Calculated properties

NiCuTe [F-43m, No. 216], -1% (001) biaxial strain by r²SCAN+SOC => electronic DOS in a window of about ±0.2 eV centered on the Fermi energy 0.515 states/eV per atom, mean magnitude of the group velocity on the Fermi surface 5.892 10⁵ m/s, E_strained − E_unstrained 0.912 meV atom⁻¹, ⟨σ∥⟩ (tension positive) -0.802 GPa
Cu2HgGeSTe2Se [Cm, No. 8] by MS-PBEl => electronic DOS in a window of about ±0.2 eV centered on the Fermi energy 0.085 states/eV per atom
CuAl7 [P4/mmm, No. 123] by r²SCAN (remark: doubtful) => electronic DOS in a window of about ±0.2 eV centered on the Fermi energy 0.334 states/eV per atom
MgLuAu2Zn2 [P-3m1, No. 164], keeping the MgLaAu2Zn2 lattice by HSE06 => electronic DOS in a window of about ±0.2 eV centered on the Fermi energy 0.363 states/eV per atom
Y2Hf2GeSi [P4mm, No. 99] by HSE06 => electronic DOS in a window of about ±0.2 eV centered on the Fermi energy 0.562 states/eV per atom
Ta2NbIn [P4/mmm, No. 123] by WC => electronic DOS in a window of about ±0.2 eV centered on the Fermi energy 0.563 states/eV per atom
1T-PdSe2 by rVV10 => electronic DOS in a window of about ±0.2 eV centered on the Fermi energy 0.440 states/eV per atom, mean magnitude of the group velocity on the Fermi surface 5.218 10⁵ m/s
delta-AuSn [P63/mmc, No. 194], uniaxially strained by +0.5% along [0001] by MS2 => electronic DOS in a window of about ±0.2 eV centered on the Fermi energy 0.328 states/eV per atom, mean magnitude of the group velocity on the Fermi surface 11.57 10⁵ m/s, E_strained − E_unstrained 0.383 meV atom⁻¹, axial stress under uniaxial loading (tensile positive) 0.755 GPa
LaYCu2 [P4/mmm, No. 123] by r²SCAN => electronic DOS in a window of about ±0.2 eV centered on the Fermi energy 0.742 states/eV per atom, unscreened plasma energy averaged over polarisation directions 5.010 eV, in-plane Drude plasma frequency 5.274 eV, ħω_p,c 4.433 eV, ⟨ρλ⟩ (orientational average) 11.44 10⁻¹⁶ Ω m², ρ0λ within the basal plane 10.31 10⁻¹⁶ Ω m²
HfNb3C2N2 [P3m1] by r²SCAN-L => electronic DOS in a window of about ±0.2 eV centered on the Fermi energy 0.417 states/eV per atom
GeSnS3Te [P3m1, No. 156], -1.5% (0001) biaxial strain by r²SCAN+D3(BJ) => electronic DOS in a window of about ±0.2 eV centered on the Fermi energy 0.316 states/eV per atom, ⟨σ∥⟩ (tension positive) -2.208 GPa
Zn3GeAl [P63mc, No. 186] by HSE06 (remark: doubtful: the k-mesh, or the interpolation on it, may be too coarse) => electronic DOS in a window of about ±0.2 eV centered on the Fermi energy 0.300 states/eV per atom
SnGe4C [I-4m2], -0.75% biaxial strain in the (001) plane by r²SCAN (remark: doubtful: the average over energy may be far from the value at the Fermi level itself, and can even change the other way) => electronic DOS in a window of about ±0.2 eV centered on the Fermi energy 0.170 states/eV per atom
Ni2PtAl3 [Cmmm, No. 65], keeping the Ni2CuAl3 lattice by optB86b-vdW => electronic DOS in a window of about ±0.2 eV centered on the Fermi energy 0.356 states/eV per atom
Mg5Ni [P4/mmm] by HSE06 => electronic DOS in a window of about ±0.2 eV centered on the Fermi energy 0.307 states/eV per atom
FeAsSiO [P4mm, No. 99] by LDA (remark: not the ground state) => electronic DOS in a window of about ±0.2 eV centered on the Fermi energy 1.001 states/eV per atom, largest atomic spin magnetic moment 3.243 μ_B
YbNi2Si2 [I4/mmm, No. 139], +1.5% (100) biaxial strain by HSE06 => electronic DOS in a window of about ±0.2 eV centered on the Fermi energy 0.483 states/eV per atom, E_strained − E_unstrained 3.947 meV atom⁻¹, ⟨σ∥⟩ (tension positive) 3.008 GPa
ThCr2Si2-type LaCo2P2 [I4/mmm, No. 139], 2 GPa by MN15-L => electronic DOS in a window of about ±0.2 eV centered on the Fermi energy 0.452 states/eV per atom, electron spin polarization in an energy window around EF 8.07 %, largest atomic spin magnetic moment 1.010 μ_B [experiment: LaCo2P2 (I4/mmm) at ambient pressure: ordered moment = 0.46 μB (single crystal, for Co, 2 K, spontaneous magnetisation per Co)]
HgPb2Sn2Te5 [Imm2, No. 44] by LDA => electronic DOS in a window of about ±0.2 eV centered on the Fermi energy 0.269 states/eV per atom
Pt2B [P63/mmc, No. 194], strained +3.38% in shear between [0001] and [11-20] by PBEsol => electronic DOS in a window of about ±0.2 eV centered on the Fermi energy 0.579 states/eV per atom, E_strained − E_unstrained -0.149 meV atom⁻¹, tangential stress -0.028 GPa
MoPt2 [Immm, No. 71] by HISS => electronic DOS in a window of about ±0.2 eV centered on the Fermi energy 0.458 states/eV per atom, mean magnitude of the group velocity on the Fermi surface 6.894 10⁵ m/s
V2Al [Cmcm, No. 63], +1% (010) biaxial strain by PBEsol => electronic DOS in a window of about ±0.2 eV centered on the Fermi energy 0.921 states/eV per atom, E_strained − E_unstrained 1.509 meV atom⁻¹, ⟨σ∥⟩ (tension positive) 1.686 GPa
TaRh2Ga [I4/mmm, No. 139], keeping the HfRh2Ga lattice by WC => electronic DOS in a window of about ±0.2 eV centered on the Fermi energy 0.726 states/eV per atom, mean magnitude of the group velocity on the Fermi surface 2.739 10⁵ m/s
AlSc3Ru2 [P4/mmm] by PBEsol => electronic DOS in a window of about ±0.2 eV centered on the Fermi energy 0.503 states/eV per atom, isotropic shear modulus μ (Hill approximation) 60.31 GPa, VRH Young's modulus 154.9 GPa, second-order elastic constant C11 222.4 GPa, second-order elastic constant C12 75.22 GPa, second-order elastic constant C13 84.51 GPa